Calculated properties

Task: estimate the r²SCAN result for Fe6Sn2N [I4/mmm].
Answer: density 8.43 g/cc, atomization energy per atom 4.27 eV/atom and density of states at the Fermi energy 0.505 per eV per atom

Q: What does a hybrid's calculation of manganese's light (HSE06 ΔSCF on r2SCAN+U's structure, scaled to measurement) give for MgZnSiO$_4$ [Pnma]?
A: The emission energy E$_{em}$ of Mn²⁺ is 1.95 eV.

Task: estimate the r2SCAN+rVV10 result for the (100) surface of SrRh2Bi2 [P4/nmm].
Answer: γ$_{surf}$ 0.84 J/m²

Q: What does r²SCAN give for Ir$_3$GeSi$_2$ [Pnma]?
A: The formation energy per atom is -0.61 eV/atom.

Q: What does r2SCANh give for In$_{16}$Ga$_{15}$Si$_2$P$_{31}$ [Pm]?
A: The average volume per atom is 22.8 Å³/atom.

Task: estimate the r²SCAN result for the (110) surface of MgNi$_3$N [Pm$\bar{3}$m] (spin polarization neglected).
Answer: E$_{vac}$ − E$_F$ 4.46 eV

Task: estimate the r²SCAN result for the (110) surface of Ti$_2$CuAuSi$_2$ [Immm].
Answer: γ$_{surf}$ 1.50 J/m²

Task: estimate the r²SCAN result for Cs$_3$Sc$_2$AlF$_{12}$ [P$\bar{1}$].
Answer: net magnetic moment μ 0.00 μB per atom